First-principles data

Task: estimate the HSE06 result for Hf2MnRh (#225).
Answer: theoretical band-gap energy 0.00 eV

Q: What does HSE06 give for a (101)-oriented surface of SnGe4 (#88) (9.9 Å slab, dangling bonds saturated with H)?
A: The theoretical band-gap energy is 1.52 eV.

Q: What does LDA give for a (010)-oriented surface of Al3BP3As (#25) (9.3 Å thick) (remark: doubtful: the gap is so narrow that the bands may be crossed or inverted)?
A: The theoretical band-gap energy is 0.02 eV.

Q: What does HISS give for a (0001)-oriented film of Ru2Co5 (slab thickness ca. 14 Å, Miller indices {111} in the underlying cubic lattice, Ir substitution at the outermost Ru positions)?
A: The theoretical band-gap energy is 0.00 eV.

Q: What does HSE06 give for a (11-20)-oriented surface of Ni2SnSb (#187) (7.8 Å thick)?
A: The theoretical band-gap energy is 0.00 eV.

Q: What does optB86b-vdW give for the (110) surface of YRhPdZn (F-43m) (11.4 Å film)?
A: The theoretical band-gap energy is 0.00 eV.

When bulk TaSe2 (P63/mmc) is measured, the band gap is 0 eV (a metal, no gap).
Task: estimate the HSEsol+SOC result for a sheet of TaSe2 (Cmce) (1 layer).
Answer: theoretical band-gap energy 0.00 eV

Q: What does PBEsol give for Sc2SiO5 (#141)?
A: The theoretical band-gap energy is 2.66 eV.

Task: estimate the r²SCAN result for a (110)-oriented surface of V2In (#139) (4.5 Å thick).
Answer: theoretical band-gap energy 0.00 eV

Task: estimate the GLLB-SC result for TiSi2C3 (#44).
Answer: theoretical band-gap energy 2.03 eV

In the lab, Al2O3 (α (sapphire), R-3c) shows a band gap of 8.8 eV.
Q: What does sX-LDA give for Al2O3 (#15)?
A: The theoretical band-gap energy is 6.21 eV.

Q: What does HSE06 give for a freestanding sheet of MnAs2F12 (#2) (layer number N = 1)?
A: The theoretical band-gap energy is 5.29 eV.

Q: What does HISS give for a (001)-oriented surface of cryolite-type Na3ScF6 (12.2 Å thick)?
A: The theoretical band-gap energy is 9.25 eV.

Task: estimate the HSE06 result for a (001)-oriented surface of KInS (#63) (12.0 Å thick).
Answer: theoretical band-gap energy 1.26 eV

Task: estimate the HSE06 result for the (110) surface of TaNb2Al (P4/mmm) (4.8 Å film).
Answer: theoretical band-gap energy 0.00 eV

Q: What does HISS give for the (10-10) surface of BaIrGa2 (R-3m) (12.3 Å film)?
A: The theoretical band-gap energy is 0.00 eV.

Task: estimate the HSE06 result for a (100)-oriented surface of NiZn13 (#12) (10.4 Å thick).
Answer: theoretical band-gap energy 0.00 eV

Q: What does HSE06 give for a (10-10)-oriented surface of Sc3PdAl3Si2 (#189) (5.7 Å thick)?
A: The theoretical band-gap energy is 0.00 eV.

Q: What does HISS give for Y4PdAg2Ga (R-3m)?
A: The theoretical band-gap energy is 0.00 eV.

Task: estimate the HSE06 result for the (001) surface of TlMnCl3 (Pnma) (21.7 Å film).
Answer: theoretical band-gap energy 3.63 eV

Task: estimate the HSE06 result for Ru4Ir4Co (#139).
Answer: theoretical band-gap energy 0.00 eV

Q: What does r²SCAN give for a (11-20)-oriented surface of Cr4ZnC2P (#187) (5.7 Å thick) (remark: doubtful)?
A: The theoretical band-gap energy is 0.00 eV.

Q: What does HSE06 give for Ga6PNAs3Sb (Pm)?
A: The theoretical band-gap energy is 0.00 eV.

In experiments on bulk Fe3Si (Fm-3m), the band gap is 0 eV (metallic, no gap).
Task: estimate the vdW-DF-C09 result for a (0001)-oriented surface of Fe3Si (#194) (4.1 Å thick).
Answer: theoretical band-gap energy 0.00 eV